DFT (LDA) predicts that tetragonal CaPdGa₂Ge (100) [#107] (8.2 Å film) has a DOS within ~0.2 eV of EF of 0.322 states/eV per atom.

DFT-PBEsol predicts that monoclinic Tl₂WCl₄Br₂ (110) [#12] (11.4 Å film) has an average nearest-neighbour interatomic distance of 2.570 Å, a slab thickness between the outermost nuclei of 8.680 Å and a shortest nearest-neighbor distance of 2.337 Å.

DFT-r2SCAN predicts that W_Nb in tetragonal NbCoAl [#107] (1 in 9) has a unit-cell parameter a of 2.891 Å, a unit-cell parameter c of 10.12 Å, a ⟨dNN⟩ (dopant site, 14-fold coordination) of 2.840 Å and a relative change in mean atomic volume of -0.808 %.

DFT-HSE06 predicts that monoclinic Ga₂SeTe₂ (010) [#9] (10.5 Å film) has a calculated E_gap of 1.45 eV. Experiment gives bulk Ga2SeTe2 (defect zincblende with ordered vacancy planes, F-43m) a band gap of 1.22 eV (optical transmission and reflectance).

DFT-PBEsol predicts that Hf substituting for Ti in TiSiC2 [Pmc21] (1 in 8) has a substitution energy E_sub of 0.10 eV.

rMS-RPBEl gives CoAl3 [P42/mnm] a DOS within ~0.4 eV of EF of 0.299 states/eV per atom.

r2SCAN+rVV10 gives orthorhombic CrRu₃ (100) [#44] (8.0 Å film) (remark: doubtful: it includes the strain energy of another functional's geometry) a surface energy of 3.61 J/m2.

DFT-PBEsol gives trigonal La₃ZnIn₂ (101̄0) [#164] (14.1 Å film) a DOS within ~0.2 eV of EF of 0.962 states/eV per atom.

vdW-DF3-opt1 gives tetragonal SrCaMg₈Ge₆ [#139] a DOS within ~0.4 eV of EF of 0.201 states/eV per atom.

mTASK predicts that Ga_Al (next to 6 Al, 2 Co, 2 Ir and 4 Ni) in orthorhombic IrCoNi₄Al₆ [#42] (1 in 12) (remark: doubtful: the run may have ended in a false, metastable or unconverged electronic or spin state) has a DOS within ~0.4 eV of EF of 0.436 states/eV per atom.

DFT-r2SCAN predicts that a (101̄0)-oriented film of Fe₃Sn (about 9 Å thick) has a net magnetic moment μ of 1.90 μB per atom.

SOGGA predicts that Cl_S (site 4 of 4) in monoclinic Zr₂TiVS₈ [#10] (1 in 16) has a DOS within ~0.4 eV of EF of 0.316 states/eV per atom, a near-EF spin polarization of 72.94 %, a net μ_spin per cell of 3.003 μ_B and a largest local spin magnetic moment μ_spin of 1.564 μ_B.

DFT-HSE06 gives Be_Si in hexagonal silicon dioxide (SiO₂) [#182] (1 in 12) (remark: doubtful: the cell's symmetry or starting geometry may have kept it from a lower structure) a ⟨dNN⟩ (dopant site, 4-fold coordination) of 1.586 Å.

rMS-RPBEl gives K_Ba in tetragonal BaIrGa₆ [#123] (1 in 4) a DOS within ~0.4 eV of EF of 0.393 states/eV per atom.

DFT-PBEsol gives Ta4W4Mo3 [C2/m] a bulk modulus B of 271 GPa.

DFT-HSE06 gives Ca_Y (site 1 of 3) in monoclinic Y₃Sc₂InN₆ [#5] (1 in 9) (remark: doubtful: it includes the strain energy of another functional's geometry) a substitution energy E_sub of 3.51 eV.